Calculated properties

formula	symmetry	system	experimental value	method	remark	result
Si-III(0 0 1) surface	-	6.7 Å layer with hydrogen surface passivation	bulk Si (Ia-3): band gap = 0.03 eV (far-infrared transmission)	HSE	-	calculated band-gap energy 1.33 eV
Ga2Te3	Cc	-	Ga2Te3 (defect zincblende, F-43m): band gap = 1.35 eV	LDA	-	calculated band-gap energy 0.51 eV
w-BN	P6_3mc, No. 186	neutral H interstitial, biaxially strained by +2.4% in the (0001) plane, cell of 48 atoms	-	LDA	-	net spin magnetic moment per cell 1 Bohr magnetons; maximum atom-resolved spin moment 0.317 Bohr magnetons
ordered AgBr0.75Cl0.25	Pm-3m, No. 221	-	-	GFN1-xTB (tight binding)	-	calculated band-gap energy 1.65 eV
ZrTi2N3	P-3m1, No. 164	substitutional Hf on the Zr site, on 1 of 4 sublattice sites	-	r²SCAN	-	unit cell dimension a 3.088 angstrom; cell parameter along the c axis 7.519 angstrom; average distance from the dopant site to its 6 nearest neighbors 2.215 angstrom; per-atom volume change ΔV/V0 -0.323 %
TiV3O8(0 0 1) surface	Immm, No. 71	9.8 Å thick film	-	HSE	-	calculated band-gap energy 0.00 eV
In2GaN3	P3m1, No. 156	neutral missing Ga atom (site 2 of 2), 36-atom supercell, referenced to the pure elements	-	LDA	doubtful: it includes the strain energy of another functional's geometry	defect formation energy 7.15 eV
LaSi2NbO8(1 0 0) surface	I-4m2, No. 119	10.4 Å thick film	-	GGA-PBE	-	electron affinity (EA) 4.52 eV
ordered SnAs0.25P0.75	Pm-3m, No. 221	-	-	GGA-PBE	-	mean atomic volume 22.6 Å³/atom
FeMoSi2(1 0 0) surface	P2_1, No. 4	9.3 Å thick film	-	GGA-PBE	doubtful: it includes the strain energy of another functional's geometry	surface energy 2.65 J/m2
RuCoSi2	P21	-	-	GGA-PBEsol	-	mean atomic volume 11.9 Å³/atom
wilkmanite (Ni3Se4)	C2/m	(001) surface, 10.5 Å film	-	GGA-PBEsol	-	D(E) averaged from about 0.2 eV below to about 0.2 eV above EF 0.670 states/eV per atom
t-HfO2(1 0 0) surface	-	5.4 Å thick film	-	GGA-PBE	-	ionization potential (IP) 4.76 eV
CdMnSSe(11-20) surface	R3m, No. 160	5.7 Å thick film	-	LDA	not the ground state	calculated band-gap energy 0.00 eV
LiInSe2	Pna2_1, No. 33	-	band gap = 2.85 eV	PBE+D3	-	calculated lowest direct bandgap 1.637 eV
NbW2CN2	P-6m2, No. 187	substitutional O on the N site, on 1 of 8 sublattice sites	-	GGA-PBEsol	-	unit cell dimension a 2.896 angstrom; cell parameter along the c axis 8.558 angstrom; average distance from the dopant site to its 6 nearest neighbors 2.234 angstrom; per-atom volume change ΔV/V0 0.382 %